With GGA-PBEsol, we obtain for the neutral W vacancy (V_W) in W2TaC3 (space group P-6m2, #187) (pure-element reservoirs, 24-atom supercell) a formation energy E_f of 6.4 eV.
With PET-OMAD-S (machine-learned potential), we obtain for the (100) surface of GeSi3 (space group Fmm2) (11.7 Å film, hydrogen-capped) a surface formation energy with respect to the bulk and H2 molecules of 0.202 J/m^2.
Calculations on Zr3Hf5C2N6 (space group Pm, #6) with r2SCAN meta-GGA yield a heat of formation of -1.8 eV atom⁻¹.
Calculations on a (110)-oriented FeMn surface (space group P4/mmm, #123) (8.6 Å thick film) with MEAM (force field) yield a surface energy σ of 1.9 J/m^2.
Calculations on a Ga dopant on a Si site (Ga_Si) (site 1 of 3) in ZrSiC2 (space group P3m1, #156) (16.7% Ga substitution) with DFT-LDA (remark: doubtful) yield a net magnetic moment of the simulation cell (spin only) of 0.000 Bohr magnetons and a maximum local spin moment of 0.000 Bohr magnetons.
Calculations on HfTiN2 (space group P4/mmm) with DFT-LDA yield a heat of formation of -2.2 eV atom⁻¹.
Calculations on 3R-WS2 (space group R3m) with r2SCAN+rVV10 (remark: doubtful: it includes the strain energy of another functional's geometry) yield a heat of formation of -1.0 eV atom⁻¹. Experiment gives WS2 (hexagonal, P63/mmc) a formation enthalpy of -259.4 kJ/mol (298 K).
With r2SCAN+D3(BJ), we obtain for Cd2AsPSe6 (space group R3, #146) a bulk modulus B of 28 GPa.
Calculations on CdZnSeTe (space group P3m1) with HSEsol yield a calculated lowest direct band-gap energy E_dir of 0.699 eV.
Calculations on zinc-blende SnC with DFT-LDA yield a calculated lowest direct band-gap energy E_dir of 0.634 eV.
With PBE+D3(BJ), we obtain for a neutral Ga-on-In antisite in InGaSeTe (space group P-6m2) (32-atom cell) a mean outward NN displacement Δr around the defect of -0.133 angstrom and a maximum displacement of a host atom from its unrelaxed position of 0.215 angstrom.
Calculations on Pt2SiGe (space group Pmc21) with GGA-PBE (remark: doubtful: it includes the strain energy of another functional's geometry) yield a ΔH_mix relative to PtSi (Pnma) and PtGe (Pnma) of 16.51 meV/atom.
With GGA-PBE, we obtain for a film with its surfaces parallel to the (001) planes of LuScO3 (about 12 Å thick, orientation given in the ordered crystal's axes, with sulfur in place of the outermost oxygen) an electron affinity (EA) of 4.2 eV.
With PET-MAD-S 1.6+D3(BJ) (machine-learned potential), we obtain for a sheet of BiSbSeTe2 (space group R3m) (1 layer) a heat of formation of -0.2 eV atom⁻¹.
Calculations on a (11-20)-oriented AgCuBr2 surface (space group R3m, #160) (8.1 Å thick film) with GGA-PBEsol yield an electron affinity (EA) of 4.5 eV.
With PBE+D3(BJ), we obtain for 4Hc-TaSe2 (remark: doubtful) a DOS within ~0.4 eV of EF of 0.636 states/eV per atom.
With r2SCAN meta-GGA, we obtain for a (0001) film of Fe3Sn (about 8 Å thick, with Re for the outermost Sn) (remark: doubtful) a DOS within ~0.2 eV of EF of 1.030 states/eV per atom, a spin polarization near the Fermi level of -23.40 % and a maximum local spin moment of 2.727 Bohr magnetons.
Calculations on SrSiN2 (space group Cmce) with GGA-PBEsol yield a CBM effective mass of 0.42 m0.
Calculations on InAlSc3N5 (space group Imm2, #44) with r2SCAN meta-GGA (remark: doubtful: it includes the strain energy of another functional's geometry) yield a heat of formation of -1.5 eV atom⁻¹.
Calculations on CoRh (space group P-6m2, #187) with vdW-DF-cx yield a DOS within ~0.2 eV of EF of 1.358 states/eV per atom, an avg. Fermi velocity vF of 3.171 10⁵ m/s, a spin polarization near the Fermi level of 5.04 % and a maximum local spin moment of 1.710 Bohr magnetons.
With GGA-PBE, we obtain for the (001) surface of Ni (space group Fm-3m) (8.8 Å film) a DOS within ~0.2 eV of EF of 1.687 states/eV per atom, a spin polarization near the Fermi level of -79.49 % and a maximum local spin moment of 0.786 Bohr magnetons.
Calculations on α-cristobalite SiO2 (space group P4_12_12, #92) with r2SCAN meta-GGA yield a calculated E_gap of 6.2 eV. Measurements on SiO2 (phase not stated) find a band gap of 9.0 eV (300 K).
Calculations on a (001)-oriented pyrite IrTe2 surface (9.8 Å thick film) with GGA-PBE yield a calculated E_gap of 0.0 eV. Experiment gives bulk IrTe2 (C2/m) a band gap of 0 eV (a metal, no gap).
With r2SCAN meta-GGA, we obtain for a (11-20)-oriented CuPt-ordered InP0.5As0.5 surface (8.5 Å thick film) a surface energy σ of 0.6 J/m^2.